Experiment gives BaF2 (Pnma) a density of 5.409 g/cm³ (orthorhombic). Calculations on orthorhombic BaF2 (Pnma) with GGA-PBEsol yield an a-axis length of 6.643 Å, a b-axis length of 4.013 Å, a cell length c of 7.857 Å, a theoretical density of 5.559 g/cm^3, a nearest-neighbor distance averaged over all atoms of 2.606 Å and a mean bond length at the F site for 3-fold coordination of 2.653 Å.
With GGA-PBEsol, we obtain for orthorhombic TaNb3CN3 (Pmm2) an a-axis length of 2.853 Å, a b-axis length of 2.959 Å and a cell length c of 10.22 Å.
Calculations on trigonal aluminum indium nitride (AlIn5N6) (P31m) with GGA-PBE yield an a-axis length of 6.053 Å, a cell length c of 5.649 Å, a theoretical density of 6.348 g/cm^3, a nearest-neighbor distance averaged over all atoms of 2.062 Å and a minimum distance between any two atoms of 1.913 Å.
Calculations on trigonal silver gallium oxide (AgGaO2) (P3m1) with DFT-LDA yield an a-axis length of 3.092 Å, a cell length c of 6.124 Å, a theoretical density of 6.863 g/cm^3, a nearest-neighbor distance averaged over all atoms of 1.916 Å and a minimum distance between any two atoms of 1.743 Å.
With PBE+D3(BJ), we obtain for Sb at the Se position (site 2 of 4) in 4Hc-tantalum diselenide (1/24 substitution) an a-axis length of 3.431 Å, a cell length c of 24.62 Å, an average nearest-neighbor distance at the 3-coordinate dopant site of 2.818 Å and a volume change per atom of -0.447 %.
Calculations on Ca at the Mg position (site 2 of 2) in orthorhombic Mg3B2O6 (Pnnm) (1/12 substitution) with GGA-PBEsol yield an a-axis length of 4.545 Å, a b-axis length of 5.460 Å, a cell length c of 8.390 Å, an average nearest-neighbor distance at the 6-coordinate dopant site of 2.267 Å and a volume change per atom of 2.055 %.
Calculations on N substituting for O (site 4 of 4) in BaSrTi2O6 (P4mm) (8.33% N) with r2SCAN meta-GGA yield an a-axis length of 3.961 Å, a cell length c of 7.975 Å, an average nearest-neighbor distance at the 2-coordinate dopant site of 1.957 Å and a volume change per atom of 0.561 %.
Calculations on C substituting for P (site 1 of 3) in Al2PAs (P3m1) (1 in 12) with GGA-PBEsol yield an a-axis length of 3.898 Å, a cell length c of 19.27 Å, an average nearest-neighbor distance at the 4-coordinate dopant site of 2.024 Å and a volume change per atom of -2.254 %.
With DFT-LDA, we obtain for Al substituting for Zn (site 1 of 2) in Mg3CdZn2O6 (P3m1) (1 in 6) an a-axis length of 3.262 Å, a cell length c of 15.74 Å, an average nearest-neighbor distance at the 4-coordinate dopant site of 1.801 Å and a volume change per atom of -0.337 %.
Calculations on trigonal SnSi5C3Ge3 (P3m1) with GGA-PBE yield an a-axis length of 3.597 Å and a cell length c of 17.95 Å.
With GGA-PBE, we obtain for L12 NbRu3 an a-axis length of 3.892 Å.
When SnSe2 (P-3m1) is measured, a = 3.81, c = 6.14 Å (single crystal). Calculations on 1T-tin diselenide (P-3m1) with PBE+D3(BJ) yield an a-axis length of 3.846 Å and a cell length c of 5.977 Å.
With GGA-PBEsol, we obtain for trigonal yttrium scandium indium nitride (Y3Sc2InN6) (P3m1) an a-axis length of 3.333 Å and a cell length c of 16.13 Å.
Calculations on trigonal Hf5NbC2N4 (P-3m1) with GGA-PBEsol yield an a-axis length of 3.188 Å and a cell length c of 15.57 Å.
Calculations on tetragonal hafnium tantalum carbide (HfTa2C3) (I4/mmm) with GGA-PBEsol yield an a-axis length of 3.175 Å and a cell length c of 13.46 Å.
Calculations on rhombohedral lutetium scandium nitride (Lu3Sc2N5) (R-3m) with GGA-PBE yield an a-axis length of 3.298 Å and a cell length c of 40.34 Å.
With GGA-PBE, we obtain for rhombohedral rhodium cobalt silicide (RhCo3Si4) (R3) (+1.6% biaxial epitaxial strain on (0001), i.e. {111} referred to the cubic parent cell) an a-axis length of 6.471 Å and a cell length c of 7.767 Å.
With GGA-PBEsol, we obtain for Cd at the Mg position (site 6 of 7) in orthorhombic magnesium indium arsenide (Mg10InAs) (Amm2) (x_Cd = 10%) an a-axis length of 9.969 Å, a b-axis length of 3.270 Å, a cell length c of 15.89 Å, an average nearest-neighbor distance at the 12-coordinate dopant site of 3.104 Å and a volume change per atom of -0.959 %.
With GGA-PBE, we obtain for orthorhombic molybdenum chromium germanide (MoCr2Ge6) (C222) an a-axis length of 4.764 Å, a b-axis length of 8.220 Å, a cell length c of 6.682 Å, a theoretical density of 8.068 g/cm^3, a nearest-neighbor distance averaged over all atoms of 2.591 Å and a minimum distance between any two atoms of 2.572 Å.
Calculations on S at the P position in gallium phosphide (GaP) (1/16 substitution) with GGA-PBEsol yield an a-axis length of 5.440 Å, an average nearest-neighbor distance at the 4-coordinate dopant site of 2.434 Å and a volume change per atom of 0.282 %.
With PBE+D3(BJ), we obtain for InGa5Te6 (Cm) an a-axis length of 17.42 Å, a b-axis length of 4.135 Å and a cell length c of 10.46 Å.
With GGA-PBEsol, we obtain for Zn at the Ga position in tetragonal indium aluminum gallium antimonide (In2AlGaSb4) (I-42m) (1/4 substitution) an a-axis length of 6.300 Å, a cell length c of 12.71 Å, an average nearest-neighbor distance at the 4-coordinate dopant site of 2.623 Å and a volume change per atom of -0.421 %.
Calculations on Sc at the vanadium position (next to 3 Se and 3 Te) in trigonal V2S2SeTe (P3m1) (x_Sc = 25%) with PBE+D3(BJ) yield an a-axis length of 3.300 Å, a cell length c of 12.54 Å, an average nearest-neighbor distance at the 6-coordinate dopant site of 2.774 Å and a volume change per atom of 5.935 %.
With GGA-PBE, we obtain for Mg4SeTe3 (Cm) an a-axis length of 16.63 Å, a b-axis length of 4.521 Å and a cell length c of 7.819 Å.
Calculations on tetragonal lithium magnesium manganese oxide (LiMg6MnO8) (P4/mmm) with GGA-PBEsol yield an a-axis length of 4.194 Å and a cell length c of 8.404 Å.
Calculations on tetragonal chromium vanadate (CrVO4) (I41md) with GGA-PBE yield an a-axis length of 6.441 Å, a cell length c of 5.740 Å, a theoretical density of 4.656 g/cm^3, a nearest-neighbor distance averaged over all atoms of 1.874 Å and a minimum distance between any two atoms of 1.832 Å.
With GGA-PBE, we obtain for Ta at the Hf position (14-fold site) in hexagonal hafnium antimonide (Hf5Sb4) (P63/mcm) (1/20 substitution) an a-axis length of 8.769 Å, a cell length c of 5.890 Å, an average nearest-neighbor distance at the 14-coordinate dopant site of 3.214 Å and a volume change per atom of -0.427 %.
Experiment gives In2Te3 (R-3m) a = 4.27, c = 29.65 Å (tetradymite type, high-pressure phase). Experiment gives In2Te3 (sphalerite, F-43m) a density of 5.8 g/cm³ (high-temperature form). Calculations on Bi2Te3-type indium(III) telluride with PBE+D3(BJ) yield an a-axis length of 4.284 Å, a cell length c of 28.29 Å, a theoretical density of 6.783 g/cm^3, a nearest-neighbor distance averaged over all atoms of 2.950 Å and an average interlayer distance d of 9.431 Å.
Calculations on monoclinic ordered Si2.5Ge0.5N4 (Pm) with r2SCAN meta-GGA yield an a-axis length of 7.659 Å, a b-axis length of 2.934 Å, a cell length c of 7.684 Å and an angle between the a and c axes of the conventional cell of 119.8 deg.
With GGA-PBEsol, we obtain for monoclinic titanium tantalum niobium carbide (TiTa2NbC4) (P2/m) an a-axis length of 5.398 Å, a b-axis length of 3.121 Å, a cell length c of 5.404 Å and an angle between the a and c axes of the conventional cell of 109.4 deg.
Calculations on monoclinic scandium indium gallium nitride (Sc3InGa2N6) (Cm) with r2SCAN meta-GGA yield an a-axis length of 16.17 Å, a b-axis length of 3.150 Å, a cell length c of 5.466 Å, a theoretical density of 5.984 g/cm^3, a nearest-neighbor distance averaged over all atoms of 2.182 Å and an angle between the a and c axes of the conventional cell of 109.4 deg.
Experiment gives ScAl2 (Fd-3m) a = 7.58 Å (powder XRD). Calculations on C15 ScAl2 (Fd-3m) with r2SCAN meta-GGA yield an a-axis length of 7.556 Å.